| crystal | symmetry | system | method | remark | result | experiment |
|---|---|---|---|---|---|---|
| Sn$_{2}$Ge$_{3}$S$_{2}$Se$_{3}$ | #8 | (010) slab, 7.9 Å thick film | TM | - | electron affinity χ 3.9 eV | - |
| 1T-HfSe$_{2}$ | - | hafnium-site gallium (Ga$_\text{Hf}$), 25% Ga doping | r2SCAN+D3(BJ) | - | cell parameter a 3.724 Å; c lattice constant 6.061 Å; average bond length at the dopant site (6 nearest neighbors) 2.618 Å; volume change per atom -3.141 % | - |
| hexagonal ZnIn$_{2}$S$_{4}$ | #186 | - | LDA | - | V/N 22 Å^3/atom | volume = 22.63 Å³/atom (diffraction) |
| Y$_{3}$Zn$_{4}$Al$_{7}$ | #2 | neutral antisite yttrium on the aluminum sublattice (Y$_\text{Al}$) (next to 5 Al, 2 Y and 3 Zn), 28-site supercell, all Δμ = 0 relative to the elemental phases | HSE06 | doubtful: it includes the strain energy of another functional's geometry | formation energy E$_{f}$ 1.7 eV | - |
| Si$_{5}$C$_{3}$ | #121 | - | r2SCAN | - | elastic stiffness constant C$_{44}$ 179.4 GPa; Poisson's ratio (Voigt–Reuss–Hill average) 0.175; empirically estimated Vickers hardness 21.64 GPa; polycrystalline longitudinal sound velocity 11.11 km/s; transverse elastic wave velocity in the polycrystal 6.972 km/s; Debye temperature Θ$_{D}$ from the average sound velocity 986.9 K | - |
| ramsdellite-type TiO$_{2}$ | - | (100) slab, 14.1 Å thick film | MS2 | - | computed minimum direct band gap 3.215 eV | bulk TiO2 (anatase, I41/amd): smallest direct gap = 3.5 eV |
| Ni$_{3}$AgAl$_{4}$ | #123 | (110) slab, 8.1 Å thick film | HSE06 | doubtful | density of electronic states g(E) within roughly 0.2 eV on either side of the Fermi level 0.387 states/eV per atom | - |
| Mo$_{2}$V$_{2}$STe$_{7}$ | #156 | vanadium-site tantalum (Ta$_\text{V}$) (6-fold site), 1 in every 6 substituted | LDA | - | density of electronic states g(E) within roughly 0.4 eV on either side of the Fermi level 0.483 states/eV per atom; spin polarization near the Fermi level -6.93 %; total spin magnetic moment of the cell 3.919 μB; maximum spin magnetic moment on a single atom 0.880 μB | - |